Calculated properties

Formula & Space group & System & Theory & Result & experimental value \\
\hline
Fe2Pt3Co & P4/mmm & - & DFT-HSE06 & net spin moment 1.64 μ_B/atom & - \\
HfZrTa2Ge2 & I4mm & - & DFT-r2SCAN & volume per atom 18.4 Å3/atom & - \\
alpha-MoB & - & - & AM05 & near-Fermi-level density of states (DOS, window half-width ≈ 0.4 eV) 0.358 states/eV per atom & - \\
Sr4RhAu & Pmmn & 2 + 2 superlattice & DFT-PBEsol & formation enthalpy -0.32 eV/atom & - \\
Cr5Ge & Cmmm & - & DFT-r2SCAN & crystallographic density Dx 7.939 g/cm3; average nearest-neighbour interatomic distance 2.420 Å; cell parameter a 3.996 Å; lattice parameter b 8.635 Å; unit-cell edge length c 4.033 Å; mean Ge–neighbor distance (14 nearest neighbors) 2.646 Å & - \\
WPt & Pmma & - & DFT-PBEsol & near-Fermi-level density of states (DOS, window half-width ≈ 0.4 eV) 0.610 states/eV per atom & - \\
PtGeO & Pca21 & - & DFT-r2SCAN & volume per atom 14.0 Å3/atom & - \\
ScAu & Pmma & - & DFT-r2SCAN & formation enthalpy -0.88 eV/atom & ScAu (Pm-3m): formation enthalpy -152 kJ/mol \\